First-principles data

BaSrPt2Pb6 (Amm2) by GGA-PBEsol => atomic volume 29 Å³/atom
CdZn2STe2 (I-4m2) by r2SCAN+D3(BJ)-ATM => atomic volume 27 Å³/atom
Ba4CaZn (P4/mmm) by HISS => atomic volume 53 Å³/atom
Au2Ag7 (P-31m) by MACE-MPA-0 (machine-learned potential) => atomic volume 18 Å³/atom
BaYAgSSe2 (Cmcm) by GGA-PBEsol => atomic volume 25 Å³/atom
OsTeSe (P2/m) by GGA-PBEsol => atomic volume 21 Å³/atom
ZrCo2P2 (Fmmm) by r²SCAN => atomic volume 13 Å³/atom
K2Li2TiS4 (P1) by LDA => atomic volume 22 Å³/atom
HoCu2In (Fm-3m) by GGA-PBEsol => atomic volume 17 Å³/atom; vs lab value: volume 17.77 Å³/atom (diffraction)
Cd3Se2Te (Cc) by PET-OMat-S (machine-learned potential) => atomic volume 32 Å³/atom
ordered Cd0.4Hg0.6Te (Imm2) by MACE-MPA-0 (machine-learned potential) => atomic volume 37 Å³/atom
MgMn2F6 (R-3) by r2SCAN+rVV10 => atomic volume 14 Å³/atom
SrCaAg2F8 (I422) by GGA-PBEsol => atomic volume 14 Å³/atom
Y3Te2Se (I4/mmm) by r²SCAN => atomic volume 28 Å³/atom
Ru3Rh5 (Pmm2) by r²SCAN => atomic volume 14 Å³/atom
TiNb3Ni4 (I4mm) by HSE => atomic volume 14 Å³/atom
Ti2NbC2N (I4mm) by r²SCAN => atomic volume 10 Å³/atom
alpha-cristobalite BeF2 (P41212) by r²SCAN => atomic volume 12 Å³/atom; vs lab value: BeF2 (P6222): volume 12.43 Å³/atom (diffraction)
Fe2PdCo6 (C2/m) by r²SCAN => atomic volume 12 Å³/atom
Ti2Se3 (R-3c) by MACE-MPA-0 (machine-learned potential) => atomic volume 21 Å³/atom
Zr2Sn (P63/mmc) by r²SCAN => atomic volume 22 Å³/atom
K2PbGe2Se4 (C2/m) by HSE => atomic volume 29 Å³/atom
InGeTe3 (P-31m) by vdW-DF-cx => atomic volume 31 Å³/atom
LaAg3Sb2 (P-3m1) by r²SCAN => atomic volume 24 Å³/atom